* orthorhombic Ba2In2Se5 in Pbca, no. 61, on the r2SCAN+rVV10 structure: PBE0 calculated band gap 3.02 eV
* orthorhombic Ba4O10Ru3 in Cmce, no. 64: revTPSS total magnetic moment per atom 0.24 μ_B/atom
* lacunar spinel GaS8V4 in F-43m, no. 216: r2SCANh spin moment per V atom 1.63 μ_B; vs expt.: GaS8V4 (R3m): ordered moment 0.3 μB (for V, the larger of two sites' moments, at 1.5 K, by neutron diffraction, on a powder)
* rock-salt EuS: DFT (r2SCAN) (remark: without LO-TO splitting) ω_max(Γ) 196 cm^-1; vs expt.: zone-centre TO phonon 178.4 cm⁻¹ (cubic, IR measurement)
* elpasolite AgBiCl6Cs2: revTPSS G_iso 8.97 GPa, Young's modulus of a randomly oriented polycrystal 24.1 GPa, isotropic Poisson ratio ν 0.340, c11 40.6 GPa, c12 17.3 GPa, c13 17.3 GPa; vs expt.: C11 42.8 GPa (single crystal, 293 K, Brillouin light scattering), C12 21.2 GPa (single crystal, 293 K, Brillouin light scattering)
* orthorhombic Ag2O4W in Pnn2, no. 34: r2SCAN+rVV10 highest Γ-point phonon frequency including LO-TO splitting 895 cm^-1
* Bi3O4Cl in C2/c: B3LYP calculated minimum direct energy gap 4.14 eV
* rock-salt CoO: DFT (PBEsol) (remark: without LO-TO splitting) ω_max(Γ) 372 cm^-1; vs expt.: highest zone-centre phonon 335.7 cm⁻¹ (rocksalt, paramagnetic, single crystal, 295 K, infrared reflectivity)
* 6H-perovskite Ba3MgO9Sb2: DFT (PBE) static dielectric constant κ 23.1; vs expt.: static permittivity 21.5 (ceramic, at 5.1 GHz)
* rutile O2Sn in P42/mnm, no. 136: r2SCAN+D3 electronic part of the relative permittivity (εel) 4.09; vs expt.: electronic permittivity 4 (rutile)
* α-FeLiO4P, on the r2SCAN+U structure: r2SCANh calculated minimum direct energy gap 3.06 eV
* HgCr2S4 in Fd-3m: HSEsol total magnetic moment per atom 0.86 μ_B/atom; vs expt.: saturation moment per atom 0.757 μB (spinel, 4 K)
* L12 Rh3Sc: PBE+D3 formation energy per atom -0.63 eV/atom; vs expt.: formation enthalpy -206.8 kJ/mol (powder, direct synthesis calorimetry)
* L21 MnNi2Sn: DFT (r2SCAN) total magnetic moment per atom 1.10 μ_B/atom; vs expt.: saturation moment per atom 1.01 μB (Heusler, 10 K)
* cubic CoF3Rb in Pm-3m, no. 221: DFT (LDA) spin moment per Co atom 2.39 μ_B; vs expt.: CoF3Rb (phase not stated): ordered moment 3 μB (for Co, 4.2 K)
* CrC6O6 in Pnma: BEEF-vdW lattice constant a 11.885 angstrom, lattice constant b 11.176 angstrom, unit cell dimension c 6.378 angstrom; vs expt.: a = 11.769, b = 11.092, c = 6.332 Å (diffraction, on the paper's own axes)
* cubic Cr2FeO4 in Fd-3m, no. 227: B3LYP spin moment per Fe atom 3.32 μ_B, spin moment per Cr atom 2.47 μ_B
* hexagonal Na3Sb in P63/mmc: HSE06, corrected for spin-orbit coupling calculated minimum direct energy gap 0.80 eV; vs expt.: band gap 1.1 eV (hexagonal, n-type photocathode)
* CaC2-type KO2: r2SCANh calculated band gap 1.26 eV
* cubic BaTiO3 in Pm-3m: r2SCANh calculated band gap 3.00 eV; vs expt.: band gap 3.41 eV (thermal gap from high-temperature equilibrium conductivity (above 600 C), conductivity minimum vs PO2)
* 3R-AgInO2: DFT (PBEsol) formation energy per atom -1.07 eV/atom
* brunogeierite (Fe2GeO4): RPBE formation energy per atom -1.11 eV/atom
* orthorhombic Ba3ClO10P3 in Pca21, no. 29: optB86b-vdW calculated minimum direct energy gap 5.35 eV
* cubic NiS2: hybrid DFT (HSE06) average volume per atom 15.8 A^3/atom; vs expt.: volume 15.24 Å³/atom (135 K, diffraction)
* monoclinic Mo2S3 in P21/m, no. 11: AM05 spin moment per Mo atom 0.00 μ_B
* orthorhombic BCo in Pnma, no. 62: DFT (r2SCAN) lattice constant a 5.122 angstrom, lattice constant b 3.046 angstrom, unit cell dimension c 3.887 angstrom; vs expt.: a = 5.243, b = 3.037, c = 3.948 Å (diffraction, on the paper's own axes)
* Ca4PrO(BO3)3 in Cm: revPBE lattice constant a 8.276 angstrom, lattice constant b 16.316 angstrom, unit cell dimension c 3.678 angstrom, β angle 101.51 degrees; vs expt.: a = 8.135, b = 16.067, c = 3.602 Å (295 K, powder XRD, on the paper's own axes)
* beta-AuTi3: PBE+D3 formation energy per atom -0.39 eV/atom
* zinc-blende AlP in F-43m, no. 216: vdW-DF-cx lattice constant a 5.483 angstrom; vs expt.: a = 5.451 Å (sphalerite, 298 K)
* perovskite O3TiY in Pnma, no. 62: PBE0 G_iso 74.5 GPa, Young's modulus of a randomly oriented polycrystal 198 GPa, isotropic Poisson ratio ν 0.327, c11 313 GPa, c12 164 GPa, c13 163 GPa
* monoclinic Ag2GeIn2Se6 in Cc, no. 9: DFT (r2SCAN) lattice constant a 12.874 angstrom, lattice constant b 7.593 angstrom, unit cell dimension c 12.825 angstrom, β angle 109.46 degrees; vs expt.: a = 12.692, b = 7.492, c = 12.644 Å (on the paper's own axes)
* hexagonal B20Eu9MgO41S2 in P63/m, no. 176: DFT (PBE) lattice constant a 8.347 angstrom, unit cell dimension c 25.256 angstrom